Computed values

crystal & space group & system & theory & remark & result & experimental value \\
\hline
ordered GaTe$_{0.25}$S$_{0.75}$ & Cm & Bi-for-Te substitution ($\mathrm{Bi_{Te}}$), 1/4 substitution & HSE06+D3(BJ) & - & calculated max. energy gap near E$_F$ 0.652 eV; calculated HOMO-LUMO gap 0.000 eV & - \\
ordered Hf$_{0.2}$Ti$_{0.8}$C & R-3m & neutral Ti vacancy ($\mathrm{V_{Ti}}$) (site 2 of 2), 40-atom simulation cell, with respect to the elemental phases & PBEsol & - & ΔE$_f$ 9.51 eV & - \\
Al3 Au1 Cu1 Ni1 Zr3 & P3 & neutral Al vacancy ($\mathrm{V_{Al}}$), periodic cell with 27 atoms & HISS+SOC & - & density of states within about 0.4 eV of the Fermi energy 0.397 states/eV per atom & - \\
Hf2TaNbO8 & Cmm2 & - & HSE06 & doubtful: it includes the strain energy of another functional's geometry & formation energy from the elements -3.01 eV atom⁻¹ & - \\
C2 Cu1 F6 O6 S2 & P-1 & two-dimensional structure, layer count 2 & r²SCAN+D4 & - & VBM depth below vacuum 6.88 eV & - \\
Ge5 Te1 Y8 & I-4 & Bi-for-Ge substitution ($\mathrm{Bi_{Ge}}$) (site 1 of 2), 1/10 substitution & TM & doubtful: it includes the strain energy of another functional's geometry & ΔE$_{sub}$ 0.44 eV & - \\
potassium chromium oxide (KCr$_3$O$_8$) & P-1 & neutral Cr vacancy ($\mathrm{V_{Cr}}$) (6-fold site), periodic cell with 36 atoms & HSE06 & - & average nearest-neighbor outward relaxation at the defect site 0.336 angstrom; maximum atomic displacement in the host lattice 0.600 angstrom & - \\
1T-SnSe$_2$ & - & P-for-Se substitution ($\mathrm{P_{Se}}$), 1/18 substitution & MS-B86bl & - & calculated max. energy gap near E$_F$ 0.546 eV; calculated HOMO-LUMO gap 0.000 eV & SnSe2 (P-3m1): band gap = 1.0 eV (n-type) \\
indium aluminum antimonide (In$_2$Al$_5$Sb$_7$) & I-4m2 & neutral In vacancy ($\mathrm{V_{In}}$), 28-atom simulation cell, with respect to the elemental phases & r2SCAN & - & ΔE$_f$ 2.99 eV & - \\
intermetallic MgPt$_2$Ni & I4/mmm & (100) face, 3.9 Å thick & PBEsol & - & total magnetic moment per atom 0.00 μB/atom & - \\
C5 Nb1 Si3 W1 & P3m1 & vanadium-for-Nb substitution, 1/4 substitution & PBEsol & - & ΔE$_{sub}$ -0.16 eV & - \\
zirconium sulfide (ZrS$_2$) & R-3m & two-dimensional structure, layer count 2 & r²SCAN+D3(BJ)-ATM & - & VBM depth below vacuum 6.78 eV & ZrS2 (P-3m1): ionisation energy = 6.9 eV (single crystal, (001) face, photoemission threshold) \\
intermetallic Ag$_2$CuSn & P4/mmm & neutral Cu on the Sn site ($\mathrm{Cu_{Sn}}$), periodic cell with 32 atoms & TM & - & density of states within about 0.4 eV of the Fermi energy 0.295 states/eV per atom & - \\
zirconium titanium chromium nitride (Zr$_2$Ti$_2$CrN$_5$) & R3m & neutral Zr on the Cr site ($\mathrm{Zr_{Cr}}$), 40-atom simulation cell, with respect to the elemental phases & r2SCAN & - & ΔE$_f$ -1.95 eV & - \\
PtSeTe & C2/m & neutral Te-on-Se antisite (site 2 of 2), 36-atom cell & HSE06+D3(BJ) & - & density of states within about 0.4 eV of the Fermi energy 0.242 states/eV per atom & - \\
Ca5Se4Te & I4/m & (001) surface, 11.9 Å film & PBEsol & - & electron affinity 2.87 eV & - \\